Computed values

Within DFT (PBE), SrScCu10 (P6/mmm, no. 191) (at p = 8 GPa) is found to have a relative change in volume ΔV/V0 of -6.807 %.
10H-SiC (P3m1, no. 156) (ε_[0001] = -2%, uniaxial) was studied in Vashishta (force field), where its volume per atom equals 10.2 Å³/atom. As measured, unstrained SiC (P3m1) has a volume of 10.34 Å³/atom (diffraction).